With PBEsol, we obtain for Zn₃Bi₂ (Pn3̄m) (at 6 GPa) (remark: doubtful) a density of states within about 0.2 eV of the Fermi energy of 0.229 states/eV per atom. With revPBE, we obtain for elemental iron (Fm3̄m) (remark: doubtful) a density of states within about 0.2 eV of the Fermi energy of 1.780 states/eV per atom, an average Fermi velocity of 3.491 10⁵ m/s, a Voigt–Reuss–Hill shear modulus of 165.3 GPa, a Hill Young's modulus EH of 412.1 GPa, an elastic constant C11 of 403.9 GPa and an elastic constant C12 of 204.4 GPa. As measured, Fe (Im-3m) has a shear modulus of 82 GPa (polycrystal, electrolytic) and a Young's modulus of 210 GPa (welded). Calculations on BaCrSb₂ (I4/mmm) with PBEsol yield a density of states within about 0.2 eV of the Fermi energy of 0.730 states/eV per atom and a maximum site-projected spin moment of 3.004 Bohr magnetons. With r2SCAN+SOC, we obtain for Lu₈Te (P6̄2m) (-3% uniaxial strain along [11-20], other dimensions held) a density of states within about 0.2 eV of the Fermi energy of 0.840 states/eV per atom. With PBEsol, we obtain for Zr₂FeCo₃ (R3̄m) a density of states within about 0.2 eV of the Fermi energy of 1.091 states/eV per atom, a spin polarisation near the Fermi level of -34.16 % and a maximum site-projected spin moment of 1.965 Bohr magnetons. With rVV10, we obtain for Mo₂Ti₂CN₃ (R3m) (on the lattice of Zr2Ti2CN3) a density of states within about 0.2 eV of the Fermi energy of 0.517 states/eV per atom. With revTPSS, we obtain for NbTa3Si4 (Pmmm) a density of states within about 0.2 eV of the Fermi energy of 0.403 states/eV per atom. With PBEsol, we obtain for BaCaHg₂O₄ (P4/mmm) a density of states within about 0.2 eV of the Fermi energy of 0.131 states/eV per atom. With r2SCAN, we obtain for NbWCP (Pmma) a density of states within about 0.2 eV of the Fermi energy of 0.467 states/eV per atom. With MS2, we obtain for AgIn (P4/mmm) (+2% biaxial strain in the (110) plane) a density of states within about 0.2 eV of the Fermi energy of 0.343 states/eV per atom and an average Fermi velocity of 11.95 10⁵ m/s. With PBE, we obtain for Cs₂CuBiBr₆ (P4/mmm) (remark: doubtful) a density of states within about 0.2 eV of the Fermi energy of 0.204 states/eV per atom. With LDA, we obtain for aluminium (at 8 GPa) a density of states within about 0.2 eV of the Fermi energy of 0.369 states/eV per atom, an average Fermi velocity of 14.75 10⁵ m/s, an unscreened plasma energy averaged over polarisation directions of 12.49 eV and a directionally averaged resistivity–mean free path product of 4.971 10⁻¹⁶ Ω m². Experiment gives Al (Fm-3m) at ambient pressure a product of resistivity and mean free path of 7.6 10⁻¹⁶ Ω m² (single crystal, by Fuchs' model, residual resistivity against thickness). Experiment gives Al (fcc, Fm-3m) at ambient pressure a plasma energy of 14.75 eV (optical). Calculations on Sr₂TiRuO₆ (P4/mmm) (-2.25% biaxial strain in the (001) plane) with PBEsol yield a density of states within about 0.2 eV of the Fermi energy of 0.305 states/eV per atom, a strain-induced change in total energy of 17.39 meV/atom and an average in-plane stress (σxx + σyy)/2 (tensile > 0) of -10.81 GPa. Calculations on CoPdNi₂ (Pmm2) (+2.4% biaxial strain in the (010) plane) with PBE yield a density of states within about 0.2 eV of the Fermi energy of 1.426 states/eV per atom, an average Fermi velocity of 2.042 10⁵ m/s, a spin polarisation near the Fermi level of -78.13 % and a maximum site-projected spin moment of 1.885 Bohr magnetons. Calculations on MoSi3C4 (P3m1) with LDA yield a density of states within about 0.2 eV of the Fermi energy of 0.173 states/eV per atom. With WC, we obtain for fluorite-type Al₂Pt a density of states within about 0.2 eV of the Fermi energy of 0.395 states/eV per atom and an average Fermi velocity of 9.897 10⁵ m/s. Calculations on WMoC (I4̄m2) with PBEsol yield a density of states within about 0.2 eV of the Fermi energy of 0.411 states/eV per atom. With LDA, we obtain for Nb₂VCN₂ (I4mm) a density of states within about 0.2 eV of the Fermi energy of 0.749 states/eV per atom and a maximum site-projected spin moment of 0.000 Bohr magnetons. Calculations on RuCoNi2 (Cc) (-1.2% uniaxial strain along [100]) with r2SCAN yield a density of states within about 0.2 eV of the Fermi energy of 1.058 states/eV per atom, a spin polarisation near the Fermi level of -40.30 % and a maximum site-projected spin moment of 1.975 Bohr magnetons. Calculations on Co₂NiSi₆ (P3̄m1) with WC yield a density of states within about 0.2 eV of the Fermi energy of 0.230 states/eV per atom. With r2SCAN, we obtain for Ag2Zn (I4/mmm) a density of states within about 0.2 eV of the Fermi energy of 0.277 states/eV per atom and an average Fermi velocity of 11.89 10⁵ m/s. Calculations on Hf₃Zr₃O₂ (C2) (-2% biaxial strain in the (001) plane) with PBEsol yield a density of states within about 0.2 eV of the Fermi energy of 0.655 states/eV per atom, a strain-induced change in total energy of 12.29 meV/atom and an average in-plane stress (σxx + σyy)/2 (tensile > 0) of -5.655 GPa. With PBE, we obtain for FeCoNi₂ (Pmma) (on the lattice of FePtNi2) a density of states within about 0.2 eV of the Fermi energy of 0.845 states/eV per atom, a spin polarisation near the Fermi level of -63.01 % and a maximum site-projected spin moment of 2.862 Bohr magnetons. Calculations on Ba₂RuTaO₆ (P4/mmm) (+3% biaxial strain in the (001) plane) with SCAN yield a density of states within about 0.2 eV of the Fermi energy of 0.489 states/eV per atom and a maximum site-projected spin moment of 0.000 Bohr magnetons. Calculations on Heusler MnRu2Si (Fm-3m) with PBE (remark: not the ground state) yield a density of states within about 0.2 eV of the Fermi energy of 0.573 states/eV per atom, an average Fermi velocity of 3.017 10⁵ m/s, a spin polarisation near the Fermi level of 95.16 % and a maximum site-projected spin moment of 2.841 Bohr magnetons. With PBEsol, we obtain for Co₂AgCu (R3m) (+2% biaxial strain in the (0001) plane) a density of states within about 0.2 eV of the Fermi energy of 0.629 states/eV per atom, an average Fermi velocity of 4.447 10⁵ m/s, a spin polarisation near the Fermi level of -50.64 %, a maximum site-projected spin moment of 1.686 Bohr magnetons, a strain-induced change in total energy of 10.54 meV/atom and an average in-plane stress (σxx + σyy)/2 (tensile > 0) of 6.424 GPa. With LDA, we obtain for LaAgSb₂ (P4/nmm) (-1.2% biaxial strain in the (100) plane) (remark: doubtful) a density of states within about 0.2 eV of the Fermi energy of 0.256 states/eV per atom. Calculations on Cd₃Al₂Si₃C₂ (P6̄m2) (at 3 GPa) with PBEsol yield a density of states within about 0.2 eV of the Fermi energy of 0.401 states/eV per atom. With WC, we obtain for a 2D sheet of Hf₂VSe₆ (-2.4% biaxial strain in its plane) a density of states within about 0.2 eV of the Fermi energy of 0.494 states/eV per atom, a spin polarisation near the Fermi level of 62.18 % and a maximum site-projected spin moment of 1.058 Bohr magnetons. Calculations on Ti₂CSn MAX phase with PBE (remark: doubtful: the k-mesh, or the interpolation on it, may be too coarse) yield a density of states within about 0.2 eV of the Fermi energy of 0.484 states/eV per atom. Calculations on elemental silver with r2SCAN yield a density of states within about 0.2 eV of the Fermi energy of 0.258 states/eV per atom, an average Fermi velocity of 14.70 10⁵ m/s, a Voigt–Reuss–Hill shear modulus of 29.38 GPa, a Hill Young's modulus EH of 80.51 GPa, an elastic constant C11 of 124.2 GPa and an elastic constant C12 of 93.18 GPa. Experimentally, Ag (Fm-3m) has a shear modulus of 29 GPa (fcc), a Young's modulus of 78 GPa, a C11 of 124 GPa (single crystal, 300 K) and a C12 of 89.7 GPa (single crystal, 293 K, isothermal). With PBE+SOC, we obtain for AgInAu₂Sn (P3m1) a density of states within about 0.2 eV of the Fermi energy of 0.353 states/eV per atom.